First-principles data

rhombohedral Te$_4$O$_9$ in R$\bar{3}$, Fe substitutional on Te (6-fold site), 1/8 substitution | HSE06 (remark: doubtful: the moment doesn't fit the electron count, so bands are partly filled on this k-mesh) | computed largest gap near E$_F$: 1.339 eV | computed energy gap between occupied and unoccupied states: 0.000 eV | cell spin magnetic moment: 3 μ_B | highest spin moment of any atom: 3.051 μ_B
monoclinic In$_3$Al$_3$P$_5$Sb in Pm, Cd substitutional on In (next to 3 P and 1 Sb), 1/6 substitution | HSE06 (remark: doubtful) | computed largest gap near E$_F$: 0.516 eV
trigonal Pb$_2$SnSe$_2$Te in P$\bar{3}$m1 | HSE06 | computed largest gap near E$_F$: 0.550 eV | computed energy gap between occupied and unoccupied states: 0.550 eV
orthorhombic Mg$_2$PdO$_4$ in Imma, Be substitutional on Mg (6-fold site), 1/16 substitution | PBE0 | computed largest gap near E$_F$: 3.251 eV | computed energy gap between occupied and unoccupied states: 3.251 eV
tetragonal Li$_2$InGaSe$_4$ in I$\bar{4}$ | LC-ωPBE | computed largest gap near E$_F$: 7.698 eV | computed energy gap between occupied and unoccupied states: 7.698 eV
Mn2InTaO6 in R3, S substituting for O (site 1 of 2), 1 in 24 | evGW@r2SCAN | computed largest gap near E$_F$: 3.499 eV | computed energy gap between occupied and unoccupied states: 3.499 eV
cubic MoCoGa in F$\bar{4}$3m | TPSSh | computed largest gap near E$_F$: 0.308 eV | computed energy gap between occupied and unoccupied states: 0.308 eV
ZrTeS$_4$, Sb substitutional on S (next to 2 Te and 1 Zr) in a sheet, 1/48 substitution | HLE17 (remark: doubtful: the cells may differ in a second way, such as a distortion that only some of them made, so their differences needn't come from the stated change) | computed largest gap near E$_F$: 0.878 eV | computed energy gap between occupied and unoccupied states: 0.623 eV
alpha-CuP$_2$O$_4$H$_4$, Si substitutional on P, 25% Si doping | HSE06+D3(BJ) | computed largest gap near E$_F$: 2.252 eV | computed energy gap between occupied and unoccupied states: 1.749 eV | cell spin magnetic moment: 1 μ_B | highest spin moment of any atom: 0.781 μ_B
orthorhombic GaAlNP in Pmn2$_1$ | HISS | computed largest gap near E$_F$: 1.064 eV | computed energy gap between occupied and unoccupied states: 1.064 eV
LuVO4 in C2/c, In substituting for V, 1 in 4 | r2SCAN+D3(BJ)-ATM (remark: doubtful) | computed largest gap near E$_F$: 1.862 eV [expt.: undoped LuVO4 (I41/amd): band gap 3.76 eV (optical absorption)]
trigonal Y$_2$ScN$_3$ in P$\bar{3}$m1, In substitutional on Y, 1/18 substitution | CAM-B3LYP | computed largest gap near E$_F$: 3.952 eV | computed energy gap between occupied and unoccupied states: 3.952 eV
cubic RaSrHfSnO$_6$ in F$\bar{4}$3m | PBEsol0 | computed largest gap near E$_F$: 6.189 eV | computed energy gap between occupied and unoccupied states: 6.189 eV
monoclinic MgP$_4$ (magnesium tetraphosphide) in P2$_1$/c, Sb substitutional on P (4-fold site), 1/32 substitution | HSE06 | computed largest gap near E$_F$: 1.026 eV | computed energy gap between occupied and unoccupied states: 1.026 eV
CsLiZrF6 in P312, neutral Li interstitial, 27-atom cell | PBEsol | computed largest gap near E$_F$: 6.273 eV | computed energy gap between occupied and unoccupied states: 0.067 eV
monoclinic Ag$_2$ZnSiO$_4$ in Pc | HSE06 | computed largest gap near E$_F$: 2.240 eV | computed energy gap between occupied and unoccupied states: 2.240 eV